Calculated properties

* BiNi2Te2 (P6_3/mmc, hexagonal): optB86b-vdW cell volume per atom 21.8 Å3/atom
* half-Heusler HfCoBi (F-43m, cubic): r²SCAN ρ 12.74 g/cm3, ΔE vs. competing phases -47 meV per atom, cohesion energy 4.78 eV atom⁻¹
* ScAlO3 perovskite (Pnma): r²SCAN, quasi-harmonic to first order mean linear thermal expansion coefficient at 300 K from r2SCAN 7.2 ppm/K, r²SCAN mean coefficient of linear thermal expansion (CLTE) between 300 and 1000 K 9.1 ppm/K, r2SCAN-calculated mean Grüneisen constant at 300 K 1.53, (∂P/∂T)_V at 300 K (r2SCAN) 4.74 MPa/K [measured: linear thermal expansion coefficient 9 10⁻⁶/K (283 to 1373 K, high-temperature X-ray powder diffraction)]
* NbBe4 (I4/mmm): RPA on RPBE's orbitals, for r²SCAN's lowest face RPA surface energy 2.80 J m⁻²
* La2(CN2)3 (C2/m, monoclinic): r²SCAN+rVV10 formation enthalpy -0.95 eV atom⁻¹ [measured: La2(CN2)3 (phase not stated): formation enthalpy -229 kcal/mol (298 K)]
* TcFe4 (Fmmm, orthorhombic): r²SCAN ρ 8.62 g/cm3, ΔE vs. competing phases 30 meV per atom, cohesion energy 4.95 eV atom⁻¹, DOS at the Fermi level 0.69 per eV per atom
* KLiMgTe2 (P2/m): HSE06 computed lowest direct bandgap 3.07 eV, computed E_gap with SO coupling 2.82 eV
* BaSn3O4 (P-62c, hexagonal), silicon interstitial: the study of a defect (r²SCAN, against HSE06's band edges) E_form (mid-gap Fermi level, growth conditions favoring the defect) 4.60 eV, ΔE_f of the interstitial (E_F at mid-gap, μ of the pure element) 0.70 eV